Simulation summary

At the DFT-HSE06 level, enargite-type Cu3PSe4 shows a volume of 20.8 Å³ per atom. Experimentally, it has a volume of 20.45 Å³/atom (diffraction).
According to DFT-r2SCAN, Ni2TiSn [Fm-3m] has an E_f of -0.43 eV/atom. In the lab, Ni2TiSn (Fm-3m) shows a formation enthalpy of -187 kJ/mol (298 K, direct reaction calorimetry).
At the the Bethe-Salpeter equation (on r²SCAN's bands) level, ordered Mg2.5Zn1.5Ta2O9 [P3] (gap: G0W0) shows a lowest singlet exciton binding energy from the Bethe–Salpeter equation of 0.779 eV and a ΔEST of 278.6 meV.
At the DFT-r2SCAN level, HoPd2Pb [P63/mmc] shows a volume of 20.3 Å³ per atom.
At the DFT-PBEsol level, CaCdPb2 [P4/mmm] (wavelength: 633, thickness: 10) shows a smallest principal plasma frequency ħω_p of 5.50 eV, a reflectance at 633 nm of 66 %, a negative of the ratio of the real to the imaginary part of the permittivity at 633 nm of 0.75, a L* value of 85, an a* of 0.00 and a colour coordinate b* of 1.
At the r²SCAN, averaged at 300 K level, PbBr2 [Fm-3m] shows an average hole effective mass of 1.14 mₑ.
At the r²SCAN, averaged at 300 K level, Y2Se3Br [Immm] shows an average hole effective mass of 0.50 mₑ.
According to DFT-r2SCAN, ZrNbCAs [P-3m1] has a ħω_p (minimum over directions) of 3.04 eV, a max. eigenvalue of the ωp tensor of 3.17 eV, an rms electron velocity at the Fermi level of 5.83 10⁵ m/s, a ρλ figure of merit of 30.4 10⁻¹⁶ Ω m², a ρλ along the best axis of 28.9 10⁻¹⁶ Ω m² and a highest ρλ among the transport axes of 33.9 10⁻¹⁶ Ω m².
According to DFT-r2SCAN, Cu2Th9P2O16 [R-3m] (temperature: 300) has a lattice thermal conductivity along the most conductive direction at 300 K (BTE, r2SCAN) of 9.04 W m⁻¹ K⁻¹, a r2SCAN-BTE orientationally averaged lattice thermal conductivity at 300 K in the isotopically pure limit of 7.30 W m⁻¹ K⁻¹, a four-phonon (4ph) share of scattering among the phonons responsible for heat transport at 300 K from the Peierls–Boltzmann equation in r2SCAN of 8 % and a phonon MFP at 50% of cumulative κL at 300 K from the Boltzmann transport equation with r2SCAN of 30.9 nm.
At the G0W0 with spin-orbit coupling level, Na3As [P63/mmc] shows a calculated band gap Eg of 1.15 eV.
At the DFT-r2SCAN level, AgTaO3 [R-3c] shows a bulk modulus K of 182 GPa.
At the an independent-particle absorption spectrum (r²SCAN+D4, shifted to HSE06's gap) level, WTe2 [P-6m2] shows an E(α = 1 μm⁻¹) of 1.43 eV, an IPA optical dielectric constant of 12.32, an independent-particle birefringence Δn in the long-wavelength limit of 0.896, an index of refraction n(λ → ∞) at the independent-particle level of 3.51 and a calculated offset of the absorption edge above Eg of 0.00 eV.
According to DD-r²SCANH with spin-orbit coupling, SrGeF4 [P4/nmm] has an excess of the smallest direct bandgap over the fundamental bandgap at the DD-r2SCANH level of 0.00 eV.
At the DFT-HSE06 level, NaLaO2 [I41/amd] shows a calculated band gap Eg of 4.63 eV.
According to PBEsol with the coupling to phonons, PdAl2 [Fm-3m] has a Sommerfeld constant γ of 3.77 mJ/(mol K²).
At the DFT-r2SCAN level, Sc16O21 [P-1] shows an electronic contribution to the dielectric constant of 7.02, a lowest optical phonon frequency of 92 cm⁻¹, a highest zone-centre vibrational frequency including the LO shift of 685 cm⁻¹, a largest principal component of the Born dynamical charge on scandium of 6.42 e and a maximum refractive index n over all polarization directions of 2.74.
At the DFT-r2SCAN level, Na2AuN3 [I4/mmm] shows a magnetic moment of 0.00 μB/atom.
At the DFT-PBEsol level, LiInS2 [Cmmm] shows a volume of 23.6 Å³ per atom. As measured, LiInS2 (Pna21) has a volume of 22.43 Å³/atom (diffraction).
According to DFT-HSE06, Zn(BrO3)2 [P3] has a calculated band gap Eg of 5.37 eV.
At the PBE0 level, Rb2BeSiO4 [F-43m] shows a calculated band gap Eg of 7.18 eV.
According to DFT-r2SCAN, SrBeSi [P63/mmc] has a ρph(300 K) along the best-conducting direction (r2SCAN) of 35.13 μΩ-cm, a resistivity ratio of the least conductive to the most conductive direction at the r2SCAN level of 2.85, a r2SCAN electron-phonon resistivity at 77 K in the Ziman approximation of 4.20 μΩ-cm, a r2SCAN phonon-limited TCR at 300 K of 0.43 % per K, an electron transport lifetime τtr at 300 K (Drude model, r2SCAN) of 21.6 fs and a ħω_p (r²SCAN) of 2.25 eV.
At the DFT-HSE06 level, Tl2MoO4 [C2/m] shows a calculated band gap Eg of 4.16 eV.
According to r²SCAN with independent particles and HSE06's gap, at 589 nm, Mg3MoN4 [Pmn21] has a birefringence Δn at 589 nm for a photon energy below the direct gap of 0.032 and a refractive index n at 589 nm (below the direct band gap) of 2.37.
According to DFT-PBEsol, LiMgAg [I4mm] (wavelength: 350, thickness: 10) has a smallest principal plasma frequency ħω_p of 7.50 eV, a middle principal plasma frequency normalised by the highest of 0.95, a reflectance at 350 nm of 70 %, a negative of the ratio of the real to the imaginary part of the permittivity at 350 nm of 1.64, a L* value of 90 and an a* of 2.
At the r²SCAN, for the best-conducting or the mean polarisation level, ordered Zr0.5Ti1.5SnC [P3m1] shows an energy of the first plasmon for the polarisation of highest conductivity or averaged over polarisations of 16.16 eV.
At the r²SCAN+rVV10 level, MoO3 [Cc] shows a pressure derivative of the average refractive index (dn/dP) of 14.53 10⁻³ per GPa, a highest photoelastic stress coefficient of 30.53 per TPa, a maximum acousto-optical figure of merit n⁶p²/(ρv³) for longitudinal sound waves of 28.77 10⁻¹⁵ s³/kg and a max. Brillouin FOM (n⁷p²/ρv) of 504 10⁻⁹ m² s/kg.
At the G₀W₀@r²SCAN level, Sr2AgPI2 [P63/mmc] (start: r²SCAN) shows a minimum direct G0W0 band gap (r2SCAN starting point) of 1.80 eV and an energy of the minimum direct gap above Eg in r²SCAN-based G₀W₀ of 0.00 eV.
At the DFT-HSE06 level, Li8SnO6 [Cm] shows a magnetic moment of 0.00 μB/atom.
According to DFT-r2SCAN, Th2Pd3Ge4 [Cmcm] has a calculated density of 10.14 g/cm³, a signed distance to the hull of all other phases (positive above) of 18 meV per atom, a cohesive energy (E_coh) of 5.20 eV/atom and a density of states at the Fermi level of 0.43 per eV per atom.
According to DFT-r2SCAN, KTlAl2Te4 [Cc] has a magnetic moment of 0.00 μB/atom.
At the DFT-r2SCAN level, Na5Li2Hg [Pmma] shows a width of the hyperbolic energy window of 0.00 eV, a chroma C* of 5, a L* value of 91, an a* of 2, a colour coordinate b* of 4 and a smallest principal plasma frequency ħω_p of 4.03 eV.
At the DFT-r2SCAN level, Li2PdSn [Fm-3m] shows a calculated density of 6.54 g/cm³, a signed distance to the hull of all other phases (positive above) of 144 meV per atom, a cohesive energy (E_coh) of 3.07 eV/atom and a density of states at the Fermi level of 0.30 per eV per atom.